We ran r2SCAN on AlTi₂C MAX phase and found that its E_form is -0.83 eV per atom.
We ran HSE12s on Ag₃Pt in Pm3̄m ((111) plane strained biaxially by +2%) and found that its calculated band gap is 0.00 eV.
When ZrHf₂S₆ in P3̄1m is calculated with LDA, the volume is 20.4 Å3/atom.
We ran PBEsol on AuCaO₂ in C2/m and found that its volume is 13.8 Å3/atom.
We ran PBEsol on ZnHgCd₂S₄ in R3m (+1% strain applied along the [11̄00] axis) and found that its softest optical mode frequency at q = 0 (negative if unstable) is 26.23 cm-1.
We ran PET-OMat-S (machine-learned potential) on MnOsAl in P4/nmm (+1% uniaxial strain along [100]) and found that its strain-induced change in total energy is 0.978 meV atom⁻¹ and its applied uniaxial stress (σ > 0 for tension) is 2.389 GPa.
We ran rVV10 on Zr3SSe5 in P3m1 (at 2 GPa) (remark: doubtful: the gap is so narrow that the bands may be crossed or inverted) and found that its calculated minimum direct band gap is 0.729 eV.
When Ni₃Na₂Se₄ in Fmmm is calculated with r2SCAN, the E_form is -0.62 eV per atom.
When SrYRu2Ge2 in P4mm is calculated with PBEsol, the basal-plane resistivity scaling figure of merit (ρ_0λ) is 21.43 10⁻¹⁶ Ω m², the c-axis resistivity–mean free path product is 18.84 10⁻¹⁶ Ω m², the Voigt-Reuss-Hill Poisson ratio ν_VRH is 0.244, the longitudinal acoustic velocity (polycrystalline average) is 4.109 km/s, the S-wave velocity of the polycrystalline material is 2.391 km/s and the Debye temperature Θ_D from the average sound velocity is 285.3 K.
When PdNi₅ in R32 is calculated with HSE06, the mean density of states in a window of roughly ±0.2 eV centred on E_F is 0.309 states/eV per atom, the spin polarization near the Fermi level is -30.54 % and the maximum local spin moment is 0.968 Bohr magnetons.
We ran r2SCAN+D3(BJ) on TiSe₃ in P2₁/m (shear strain of +2.4% between the [010] and [100] directions) (remark: without LO-TO splitting) and found that its highest-frequency Γ mode without LO–TO splitting is 338 cm-1.
In the lab, unstrained TaLuO4 (P2/c) shows a volume of 11.92 Å³/atom (diffraction). When M'-TaLuO₄ ((100) plane strained biaxially by -1.2%) is calculated with PBEsol, the volume is 11.5 Å3/atom.
We ran HSE06 on HfTi2 in P-62m (on the lattice of HfZr2) and found that its calculated band gap is 0.00 eV.
Measurements on unstrained Pt (fcc, Fm-3m) find a plasma energy of 5.15 eV (optical). We ran optB86b-vdW on Pt ((111) plane strained biaxially by +1.5%) and found that its mean density of states in a window of roughly ±0.2 eV centred on E_F is 1.836 states/eV per atom, its Fermi velocity averaged over the Fermi surface is 4.113 10⁵ m/s, its unscreened plasma energy averaged over polarisation directions is 8.655 eV, its in-plane Drude plasma frequency is 8.456 eV, its free-carrier plasma energy in the c direction is 9.039 eV and its direction-averaged resistivity scaling figure of merit (ρ_0λ) is 3.631 10⁻¹⁶ Ω m².
When zinc-blende MgSe (pressure: 0.5 GPa) is calculated with PET-OMAD-S (machine-learned potential), the longitudinal acoustic velocity (polycrystalline average) is 4.306 km/s, the S-wave velocity of the polycrystalline material is 1.837 km/s and the Debye temperature Θ_D from the average sound velocity is 209.0 K.
When AlB2-type ScB₂ in P6/mmm ((0001) plane strained biaxially by -1.6%) is calculated with HSE06 (remark: without LO-TO splitting), the highest-frequency Γ mode without LO–TO splitting is 877 cm-1.